Task: estimate the DFT-HSE06 result for RbRh₅S₈ (C2/m, no. 12).
Answer: ΔHf -0.79 eV atom⁻¹

Q: What does DFT-r2SCAN give for BaB₂S₄ (Cc, no. 9)?
A: The volume is 21.6 Å³/atom.
In experiments on it, the volume is 20.99 Å³/atom (diffraction).

Task: estimate the r2SCAN+rVV10 result for Hg2CdZnS4 (I-42m).
Answer: ΔHf -0.53 eV atom⁻¹

Q: What does r2SCAN+U+rVV10 give for SrCuZn(PO₄)₂ (P1̄, no. 2)?
A: The shear modulus of elasticity is 49 GPa and the tensile modulus is 126 GPa.

Task: estimate the r2SCAN+rVV10 result for Ba₄MgSi₂N₆ (Fddd, no. 70).
Answer: volume 17.4 Å³/atom

Q: What does r2SCAN+rVV10 give for the (201̄) facet of BiTeSe₄ (P2/m, no. 10)?
A: The surface energy per unit area is 0.24 J/m².

Task: estimate the r2SCAN+rVV10 result for the (101̄1) facet of Li₃TbTe₃ (R3̄, no. 148).
Answer: surface energy per unit area 0.47 J/m²

Q: What does r2SCAN+rVV10 give for the (101̄) facet of AgInI₄ (P2/c, no. 13)?
A: The surface energy per unit area is 0.18 J/m².